Within PBEsol, NbAlC [P4/nmm] (remark: without LO-TO splitting) is found to have a highest Γ-point phonon frequency of 606 1/cm.
Within PBEsol, CaZnGa₂ [R-3m] is found to have a Debye temperature from elastic constants of 306.1 K.
SrRhZn [P4/nmm] was studied in PBEsol (remark: without LO-TO splitting), where its highest Γ-point phonon frequency equals 192 1/cm.
Within r2SCAN+rVV10, CaGe₃S₄ [Pm] ((010) in-plane biaxial strain of +2.4%) (remark: doubtful: this method may have relaxed the cell to another structure than the given one) is found to have a lowest zone-center optical phonon frequency (negative if imaginary) of 42.11 1/cm.
TaCuGeSi [P4/nmm] was studied in HSE06, where its E_f equals -0.28 eV per atom.
2H-YCuO2 [P63/mmc] (at 10 GPa) was studied in AM05, where its computed minimum vertical band gap equals 2.880 eV.
Within EAM (force field), MgPdAu6 [I4/mmm] (remark: without LO-TO splitting) is found to have a highest Γ-point phonon frequency of 307 1/cm.
MgIn₂Se₂Te₂ [C2] was studied in mBJ (remark: doubtful), where its hole eff. mass (directional harmonic avg.) equals 0.417 m₀.
Within HSE12, SrAuCuGe2 [I-4m2] (+2.25% biaxial strain in the (001) plane) is found to have a lowest zone-center optical phonon frequency (negative if imaginary) of 34.78 1/cm.
BeGaAlTe4 [I-4] (+0.8% biaxial strain in the (001) plane) was studied in evGW0@r2SCAN, where its computed E_g equals 2.15 eV.
Al₅C₃N [P6₃mc] (+1% axial strain in the [11-20] direction) was studied in r2SCAN+D3(BJ)-ATM, where its mean high-frequency relative permittivity equals 6.498 and its long-wavelength index of refraction (isotropic average) equals 2.549.
TaNb₃SbN₃ [Cm] was studied in PET-OMAD-S (machine-learned potential) (remark: without LO-TO splitting), where its highest Γ-point phonon frequency equals 627 1/cm.
Within r2SCAN, LaSCl [Pnma] (remark: without LO-TO splitting) is found to have a highest Γ-point phonon frequency of 266 1/cm.
Within r2SCAN+SOC, Ti4Pt [R-3m] is found to have an atomic volume of 16.0 Å^3/atom.
Within LDA, Cu₂GeSe₃ [Imm2] (using the Cu₂GeS₃ cell parameters) is found to have an electronic DOS in a window of about ±0.2 eV centered on the Fermi energy of 0.092 states/eV per atom.
Within SG4, Zr₂Sn [Cmmm] is found to have a computed E_g of 0.00 eV.
Within r2SCAN+D3(BJ), Pt₂S₃Te [P3m1] is found to have an E_f of -0.43 eV per atom.
Within PBEsol, CdCuZn₂ [P4/mmm] (using the AgCuZn₂ cell parameters) is found to have a computed E_g of 0.00 eV.
Within SevenNet-l3i5 (machine-learned potential), In₃Al₂NP₄ [Imm2] is found to have a lowest zone-center optical phonon frequency (negative if imaginary) of 63.65 1/cm.
Within r2SCAN, YZn₂Ga₂ [I4/mmm] (external pressure of 1.5 GPa) is found to have a lowest zone-center optical phonon frequency (negative if imaginary) of 79.01 1/cm.
Within r2SCAN+D3(BJ), Na₄Cl₃Br [Pm-3m] is found to have an E_f of -2.11 eV per atom.
Within PET-MAD-S 1.6 (machine-learned potential), CaPtN [P4₂/mmc] ((110) in-plane biaxial strain of +1.5%) is found to have an atomic volume of 17.2 Å^3/atom.
Y₃Al [Pm-3m] was studied in PET-OMAD-S (machine-learned potential), where its Hill shear modulus equals 36.82 GPa, its Young's modulus E in the Hill approximation equals 88.26 GPa, its elastic modulus C11 equals 87.12 GPa, its elastic modulus C12 equals 29.60 GPa, its elastic modulus C44 equals 43.44 GPa and its Poisson's ratio (Voigt–Reuss–Hill average) equals 0.198.
CdPtSn₂O₆ [Cmmm] (external pressure of 6 GPa) was studied in HSE06 (remark: doubtful), where its computed minimum vertical band gap equals 1.721 eV.
CdSnGeO₂Br₂ [Cm] was studied in LDA, where its hole eff. mass (directional harmonic avg.) equals 0.988 m₀ and its maximum phonon frequency at Γ (simulation cell) equals 492.3 1/cm.
CaCdSe₂ [P4/mmm] was studied in PBEsol, where its E_f equals -1.23 eV per atom.
Rb₂BiSbO₄ [C2] (uniaxial strain ∥ [100]: +3%, transverse dimensions constant) was studied in r2SCAN, where its static dielectric constant equals 11.4.
MgHfZn4 [P6/mmm] was studied in PBEsol, where its atomic volume equals 16.3 Å^3/atom.
Experiment gives LaRhGe3 (I4mm) a highest zone-centre phonon of 267.1 cm⁻¹ (body-centred tetragonal, non-centrosymmetric, single crystal, 10 K, Raman scattering). Within PBEsol, LaRhGe₃ [I4mm] (remark: without LO-TO splitting) is found to have a highest Γ-point phonon frequency of 266 1/cm.
MgCdSTe [Pmm2] ((001) in-plane biaxial strain of -3%) was studied in PBEsol, where its elastic strain energy equals 7.297 meV per atom and its average in-plane stress (tensile positive) equals -1.395 GPa.
AgIn₂BiS₂ [I-4m2] was studied in LDA, where its B_0 equals 57 GPa.
Sc₂ZnIn [P4/mmm] was studied in HSE12s, where its atomic volume equals 20.7 Å^3/atom.